Calculated properties

Compound, Space group, System, experiment, Functional, Remark, Result
MoGeO4, Pmmm, -, -, PBEsol+DMFT, -, largest long-lived d-shell local moment in the paramagnetic state 1.020 μB; highest instantaneous on-site magnetic moment of the d electrons 1.905 μB; quasiparticle mass enhancement 2.017
YZrFeGe2, C2/m, -, -, WC, doubtful: it includes the strain energy of another functional's geometry, E_f -0.68 eV/atom
YFeIn5, P4/mmm, -, -, PET-OMat-S (machine-learned potential), not the ground state, E_f -0.19 eV/atom
C6H17BiN2O5, P-1, -, -, r2SCAN+D3(BJ), -, V/N 8.7 A^3/atom
Fe5Ni6Al, Immm, -, -, HSE06, -, "near-Fermi-level density of states (DOS, window half-width ≈ 0.4 eV) 0.281 states/eV per atom; spin polarization P close to the Fermi level -24.84 %; largest local spin magnetic moment μ_spin 3.344 μB"
LiCr11O17, R3m, -, -, r2SCAN, -, net magnetic moment μ 1.14 μ_B/atom
ZrTa5B6, C2/m, (001) in-plane biaxial strain of +2%, -, PET-MAD-S 1.6 (machine-learned potential), -, strain-induced change in total energy 14.94 meV per atom; mean in-plane stress (negative in compression) 9.200 GPa
BeCuGaSe3, Cc, (001) in-plane biaxial strain of -0.5%, -, PBE0, -, calculated energy gap 2.84 eV
MgHgS2, P3m1, at 2 GPa, -, SCAN, -, electron effective mass m* 0.15 m0
Ge4SSe6Te, P3m1, with the lattice vectors of Pt4SSe6Te, -, rVV10, -, "near-Fermi-level density of states (DOS, window half-width ≈ 0.4 eV) 0.554 states/eV per atom"
CTe2, Pbcn, -, -, HSE06+D3, -, V/N 38.7 A^3/atom
CuTlSe2, P-4m2, -, -, MACE-MPA-0 (machine-learned potential), -, bulk elastic modulus 42 GPa
ScPtAu2, P4/mmm, -, -, r2SCAN, -, V/N 17.2 A^3/atom
Mn2Pd3Ni, C2/m, -, -, MACE-MPA-0 (machine-learned potential), -, "isotropic shear modulus μ (Hill approximation) 55.41 GPa; Young's modulus (Voigt–Reuss–Hill average) 146.2 GPa; VRH Poisson's ratio 0.319; speed of sound (longitudinal, polycrystalline) 4.752 km/s; polycrystalline transverse sound velocity 2.448 km/s; elastic-constant Debye temperature T_D 333.9 K"
β-CuCNS, R3m, (10-10) in-plane biaxial strain of -3%, "unstrained CuCNS (beta, hexagonal (rhombohedral), R3m): band gap = 3.6 eV (powder, UV-visible absorption)", HSE06, -, calculated energy gap 3.28 eV
V2GaS4, I41/amd, uniaxially strained by -2% along [110], -, PBEsol, -, lattice constant a 6.957 Å; c lattice constant 10.06 Å; ρ_calc 4.093 g/cc; mean nearest-neighbor separation 2.311 Å; shortest bond length from V to its first coordination sphere 2.398 Å; largest V–ligand distance in the first coordination shell 2.413 Å